Simulation summary

formula, space group, system, functional, remark, result, lab value
Ir5 Ta4 Zn1, P4/mmm, -, DFT (r2SCAN), -, formation enthalpy -0.6 eV/atom, -
ordered In0.6Al0.4P0.4As0.6(100) surface, Imm2, 8.2 Å thick film, PET-OMat-S+D3(BJ) (machine-learned potential), -, γ_surf 0.8 J/m^2, -
Fe1 N4, P-1, "arsenic on the nitrogen site (3-fold site), on 1 of 28 sublattice sites", DFT (r2SCAN), doubtful: two programs disagree under PBEsol, spin polarisation in the vicinity of the Fermi level 7.42 %; total spin moment per cell 0.174 Bohr magnetons, -
H4 K2 Mg1(001) surface, I4/mmm, 13.4 Å thick film, BEEF-vdW, -, γ_surf 0.2 J/m^2, -
Co2 Fe3, P4/mmm, -, hybrid DFT (HSE06), -, electronic density of states near the Fermi level (within about 0.2 eV) 0.186 states/eV per atom; spin polarisation in the vicinity of the Fermi level 8.64 %; largest on-site spin moment 3.266 Bohr magnetons, -
Co2 Fe3 Ni5 Pt2, Pmm2, -, DFT (r2SCAN), -, unit-cell parameter a 3.593 angstrom; lattice parameter b 3.653 angstrom; c 10.80 angstrom, -
ordered Sc0.5In1.5ZnN, Amm2, -, DFT (PBEsol), -, electronic density of states near the Fermi level (within about 0.4 eV) 0.301 states/eV per atom, -
Pd5 Sc4 Y1(110) surface, P4/mmm, 7.0 Å thick film, hybrid DFT (HSE06), doubtful: it includes the strain energy of another functional's geometry, γ_surf 1.2 J/m^2, -
CaPtSiGe2, I4mm, "(100) surface, 13.1 Å film", DFT (PBEsol), -, work function φ 4.2 eV, -
Se2 Zr1, R-3m, "two-dimensional (2D) nanosheet, thickness of 3 layers", vdW-DF-cx, -, E_vac − E_VBM 5.7 eV, "Se2 Zr1 (P-3m1): ionisation energy 6.12 eV (single crystal, (001) face, photoemission)"
Co2 Ni3 Pd2(100) surface, Imm2, 6.4 Å thick film, DFT (r2SCAN), -, mean nearest-neighbour (NN) spacing 2.420 angstrom; film thickness measured between the outermost atomic centers 5.279 angstrom; minimum interatomic distance 2.344 angstrom, -
MgLa2Zn3Al4, P-4m2, -, r2SCAN+SOC, -, electronic density of states near the Fermi level (within about 0.4 eV) 0.312 states/eV per atom, -
Heusler HfNi2Al, Fm-3m, "neutral Al vacancy, 32-atom cell", DFT (PBEsol), -, electronic density of states near the Fermi level (within about 0.4 eV) 0.656 states/eV per atom, -
Au1 Br5 K2, C2/m, -, vdW-DF-cx, doubtful, reciprocal of the direction-averaged inverse hole effective mass 0.393 m₀, -
Ag2CuPS4, I-4, "Si substituting for P, 1 in 4", hybrid DFT (HSE06), -, calculated largest energy gap near the Fermi level 2.404 eV; calculated HOMO-LUMO gap 0.000 eV, -
Ga1 In5 P2 Sb4, Pmm2, "neutral gallium antisite on the phosphorus site (next to 2 Ga and 2 In), 24-atom supercell, referenced to the pure elements", r2SCAN+D3(BJ), -, formation enthalpy 1.3 eV, -
Ge11Si, P-4m2, "neutral Cu interstitial, 24-atom cell", DFT (LDA), -, calculated HOMO-LUMO gap 0.000 eV, -
Al1 Cu4(100) surface, P21/m, 8.4 Å thick film, DFT (r2SCAN), -, calculated band gap 0.0 eV, -
alpha-BaZrP2O8, -, "chlorine on the oxygen site (site 2 of 3), on 1 of 32 sublattice sites", DFT (PBEsol), -, substitution energy 4.3 eV, -
ordered GaAs0.75Sb0.25, Pmm2, "selenium on the arsenic site (site 1 of 2), on 1 of 12 sublattice sites", PBEsol+D3(BJ), doubtful: it includes the strain energy of another functional's geometry, substitution energy 0.3 eV, -
YTl2BiS4, P2/m, "Sn substituting for Bi, 1 in 4", hybrid DFT (HSE06), doubtful, calculated largest energy gap near the Fermi level 0.446 eV, -
Ba1 O8 Ru1 V2, P-3m1, -, hybrid DFT (HSE06), -, magnetic moment 0.2 μ_B/atom, -
Au2Cu3Zn3, Pmmm, "Ni substituting for Cu (next to 4 Au, 4 Cu and 4 Zn), 1 in 12", r2SCAN+rVV10, -, substitution energy 0.1 eV, -
Hf2Co2Au, P4/mbm, -, DFT (LDA), -, electronic density of states near the Fermi level (within about 0.2 eV) 0.891 states/eV per atom, -
ThSi2, P6/mmm, "neutral Si interstitial, 24-atom cell, Si-rich", DFT (r2SCAN), -, formation enthalpy 3.9 eV, -
Zn2SiF8, C2/m, "(010) surface, 9.7 Å film", AM05, doubtful: it includes the strain energy of another functional's geometry, γ_surf 0.5 J/m^2, -
Mo1 N4 Sc3(110) surface, P2/c, 7.9 Å thick film, r2SCAN+SOC, -, calculated band gap 0.2 eV, -
Ag2 Ca1 Mg5, Immm, -, hybrid DFT (HSE06), -, calculated band gap 0.0 eV, -
Al2 Ba1 O8 Ti2(10-11) surface, P-3, 8.2 Å thick film, r2SCAN+D3(BJ), -, E_vac − E_VBM 6.8 eV, -
Hf4SSe6Te, P3m1, "neutral Se vacancy (site 1 of 6), 36-atom cell, from the pure elements", MS-PBEl, doubtful: it includes the strain energy of another functional's geometry, formation enthalpy 3.2 eV, -
TbIr2Si2, I4/mmm, "(100) surface, 8.1 Å film", DFT (r2SCAN), -, work function φ 4.4 eV, -
Co1 Mg2 Zn3, R-3m, "neutral cobalt vacancy, 24-site supercell", DFT (r2SCAN), -, electronic density of states near the Fermi level (within about 0.4 eV) 0.397 states/eV per atom; spin polarisation in the vicinity of the Fermi level -41.31 %; total spin moment per cell 4.228 Bohr magnetons; largest on-site spin moment 1.386 Bohr magnetons, -